Calculations on CaHf12PbGe4C6 in P-6 with r²SCAN yield an energy of formation of -0.8 eV/atom.

Calculations on Mn5Fe2 in C2/m with r²SCAN yield an energy of formation of 0.1 eV/atom.

With r2SCAN+rVV10, we obtain for Hf2Ta5Ge2C6 in R-3m an energy of formation of -0.7 eV/atom.

Calculations on NaSr2(O2)3 in P4_2/mnm with r²SCAN yield an energy of formation of -1.6 eV/atom.

With r²SCAN, we obtain for MgSi2O5 in P2/c an energy of formation of -3.0 eV/atom.

Calculations on K2AgSb in Cmcm with r²SCAN yield an energy of formation of -0.5 eV/atom.

Calculations on CaZrN2 in C2/c with r²SCAN yield an energy of formation of -1.7 eV/atom.

With r²SCAN, we obtain for K3(SH)2(SeH) in P-1 an energy of formation of -0.9 eV/atom.

With HSE06+D3, we obtain for Ge2As2S6ClF in P-1 an energy of formation of -0.6 eV/atom.

Calculations on Fe2Rh3Zn in P-3m1 with r²SCAN yield an energy of formation of -0.4 eV/atom.

With r2SCAN+U, we obtain for AgMo3O10 in P-4m2 an energy of formation of -1.5 eV/atom.

Calculations on Ag8PbMg25In6Te40 in P-4 with r2SCAN+rVV10 yield an energy of formation of -0.7 eV/atom.

With r²SCAN, we obtain for CaTaN2 in Fd-3m an energy of formation of -1.4 eV/atom. In the lab, CaTaN2 (R-3m) shows a formation enthalpy of -643.7 kJ/mol (powder, high-temperature oxide melt drop solution calorimetry).

With HSE, we obtain for Ba3SiO5 in I4/mcm an energy of formation of -3.0 eV/atom.

Calculations on In8Al8SbAs15 in P222_1 with r2SCAN+rVV10 yield an energy of formation of -0.5 eV/atom.

With r2SCAN+U, we obtain for delafossite CuAlO2 in R-3m an energy of formation of -2.4 eV/atom.

With r²SCAN, we obtain for orthorhombic Co2P an energy of formation of -0.4 eV/atom. In the lab, it shows a formation enthalpy of -45 kcal/mol (298 K).

Calculations on Yb6Ga2As2Se5 in R-3m with r2SCAN+rVV10 yield an energy of formation of -1.8 eV/atom.

With SCAN, we obtain for PbO in R-3 an energy of formation of -1.1 eV/atom. Experiment gives PbO (phase not stated) a formation enthalpy of -217.32 kJ/mol (298.15 K).

With r²SCAN, we obtain for Sr5Mg21Ge15 in P4/m an energy of formation of -0.4 eV/atom.

With r²SCAN, we obtain for tetragonal YC2 in I4/mmm an energy of formation of -0.4 eV/atom. As measured, it has a formation enthalpy of -26 kcal/mol (298.15 K).

With r²SCAN, we obtain for Ti16Ge5N12 in P-6m2 an energy of formation of -1.6 eV/atom.

With r2SCAN+rVV10, we obtain for BiGe16Te15 in R-3m an energy of formation of -0.1 eV/atom.

Calculations on Li3Fe3Ga2Se8 in P-4 with r²SCAN yield an energy of formation of -0.8 eV/atom.

With r2SCAN+rVV10, we obtain for Sn7Ge24MoSbTe31 in R3m an energy of formation of -0.1 eV/atom.

With r2SCAN+rVV10, we obtain for In2V3Cl8 in C2/m an energy of formation of -1.5 eV/atom.

With vdW-DF3-opt2, we obtain for Hg2Mo3I8 in P-1 an energy of formation of -0.3 eV/atom.

Calculations on Gd2W3O12 in Pbcn with r²SCAN yield an energy of formation of -2.8 eV/atom. In the lab, Gd2W3O12 (C2/c) shows a formation enthalpy of -4607 kJ/mol (298 K).

With r²SCAN, we obtain for La2Bi4Sn6O21 in Fdd2 an energy of formation of -2.0 eV/atom.

With r2SCAN+rVV10, we obtain for BiAlS3 in Cm an energy of formation of -0.8 eV/atom.

Calculations on Al2SnO5 in Cmcm with r²SCAN yield an energy of formation of -2.7 eV/atom.

With r2SCAN+U, we obtain for Mn3Si2O(PO4)6 in R-3c an energy of formation of -2.4 eV/atom.